Sr2ZnNAs in P2_1/m, (010)-oriented surface, 8.0-Å-thick slab by PBEsol → electron affinity χ 2.7 eV
lanthanum bismuth sulfide (La3Bi2S) in P-3m1, Se replacing S (SeS), 1/4 substitution by SOGGA → near-Fermi-level density of states (DOS, window half-width ≈ 0.4 eV) 0.388 states/eV per atom
Ag2CdSiSe2Te2 in Fmm2, (110)-oriented surface, 9.1-Å-thick slab by HSE06 → calculated smallest direct gap 1.885 eV
CaH2PbO2Br2 in Cm by MACE-MPA-0 (machine-learned potential) → E_f -1.7 eV/atom
RbLiMoO4 in Cc, Zn substituting for Li, 1 in 4 by PBEsol → calculated largest energy gap near the Fermi level 4.041 eV, calculated ε(lowest unoccupied) − ε(highest occupied) 0.045 eV
magnesium tin phosphide (MgSnP) in P4/nmm, (100)-oriented surface, 13.1-Å-thick slab by LDA (remark: doubtful) → near-Fermi-level density of states (DOS, window half-width ≈ 0.2 eV) 0.277 states/eV per atom
CsHg2InSe4 in I222, (010) surface, 12.6 Å film by r2SCAN → calculated band gap 2.1 eV
Ti-Mn-Ir compound Ti5MnIr6 in P2/m, Ta replacing Ti (TaTi) (next to 8 Ir and 4 Ti), 1/10 substitution by r²SCAN+rVV10 (remark: not the ground state) → near-Fermi-level density of states (DOS, window half-width ≈ 0.4 eV) 0.623 states/eV per atom, spin polarization P close to the Fermi level -6.79 %, net magnetic moment of the simulation cell (spin only) 8.679 Bohr magnetons, maximum site-projected spin moment 3.974 Bohr magnetons
hafnium chromium nitride (Hf2CrN3) in I4/mmm, (001)-oriented surface, 19.7-Å-thick slab by MS-B86bl → calculated band gap 0.0 eV
Zr4SiC2P in P-6m2 by r2SCAN → unit-cell parameter a 3.404 Å, c-axis lattice parameter 12.79 Å, ρ 5.795 g/cm³, average nearest-neighbor distance ⟨dNN⟩ 2.444 Å, min. internuclear distance 2.337 Å
Rb2LaBiSe4 in P2/m, neutral Rb-on-La antisite, 32-atom cell by r2SCAN → average displacement of first-nearest-neighbor atoms away from the defect site 0.248 Å, maximum host-atom displacement 0.297 Å
YCu4Zn2 in I4/mmm, (100) surface, 15.9 Å film by vdW-DF-cx → calculated band gap 0.0 eV
Ru-Co-Al compound Ru2CoAl3 in P-3m1 by r²SCAN+rVV10 → near-Fermi-level density of states (DOS, window half-width ≈ 0.4 eV) 0.661 states/eV per atom
Mn3Al3Si2Ge in Fmm2 by r2SCAN (remark: doubtful) → conduction-band effective mass 1.04 m_0
CaAg2TeSe4 in Imma, (110) surface, 8.5 Å film by PBEsol → near-Fermi-level density of states (DOS, window half-width ≈ 0.2 eV) 0.272 states/eV per atom
Pb2SeTe in I4_1/amd, (100)-oriented surface, 15.7-Å-thick slab by SCAN+rVV10 → calculated band gap 0.7 eV; vs lab value: bulk PbSe0.5Te0.5 (alloy, Fm-3m): band gap = 0.3 eV (300 K, optical gap)
lanthanum yttrium silicide (LaYSi2) in Amm2 by HISS+SOC → cell volume per atom 24 Å^3/atom
Pd-In-Bi compound Pd6InBi2 in P-62m, (10-10)-oriented surface, 6.5-Å-thick slab by PBEsol → near-Fermi-level density of states (DOS, window half-width ≈ 0.2 eV) 0.551 states/eV per atom
SrMgPdAg in R3m, (11-20) surface, 4.6 Å film by HISS+SOC (remark: doubtful: it includes the strain energy of another functional's geometry) → surface energy γ 0.7 J m⁻²
InSbTe2 in R3m, (11-20)-oriented surface, 10.7-Å-thick slab by WC → ionization potential (IP) 4.1 eV
TaOCl2Br in C2/m, neutral O vacancy, 30-atom cell, from the pure elements by r²SCAN+D3(BJ) → ΔEf 6.4 eV
Pb3S2Te in C2/c, (010) surface, 19.5 Å film by HISS → calculated smallest direct gap 0.904 eV
strontium indium phosphide (SrIn2P2) in R-3m, Sn replacing P (SnP), 1/14 substitution by vdW-DF-cx (remark: doubtful: it includes the strain energy of another functional's geometry) → substitution energy 1.4 eV
Ti-Ta-Nb compound TiTa6Nb2 in P-3m1, (0001)-oriented surface, 17.0-Å-thick slab by PBEsol → near-Fermi-level density of states (DOS, window half-width ≈ 0.2 eV) 1.503 states/eV per atom
Ga8N7P in Cm, neutral Ga vacancy defect (VGa) (site 2 of 6), 32-atom host supercell by r2SCAN → average displacement of first-nearest-neighbor atoms away from the defect site -0.208 Å, maximum host-atom displacement 1.248 Å
Ir-Zn compound Ir3Zn in I4/mmm by r2SCAN → unit-cell parameter a 3.839 Å, c-axis lattice parameter 7.585 Å, ρ 19.07 g/cm³, average nearest-neighbor distance ⟨dNN⟩ 2.698 Å, min. internuclear distance 2.698 Å
Ti2Ir2Co2ZnAl in P-4m2, neutral Al on the Ti site (AlTi) (site 1 of 2), 32-atom host supercell by r2SCAN → average displacement of first-nearest-neighbor atoms away from the defect site -0.014 Å, maximum host-atom displacement 0.016 Å
BaPdAg2 in R-3m, (11-20) surface, 4.6 Å film by PET-MAD-S 1.6 (machine-learned potential) → surface energy γ 0.7 J m⁻²
C54 TiGe2 in Fddd by r2SCAN → E_f -0.4 eV/atom
Cs2TcBr6 in Fm-3m, (110) surface, 3.7 Å film by PET-OMat-S (machine-learned potential) → surface energy γ 0.1 J m⁻²
Ba-Sr-Pt compound Ba3SrPt in R-3m, Ca replacing Sr (CaSr), 1/7 substitution by r2SCAN → near-Fermi-level density of states (DOS, window half-width ≈ 0.4 eV) 0.725 states/eV per atom
TiCu2 in Cmcm, (010) surface, 9.0 Å film by SCAN+rVV10 → calculated band gap 0.0 eV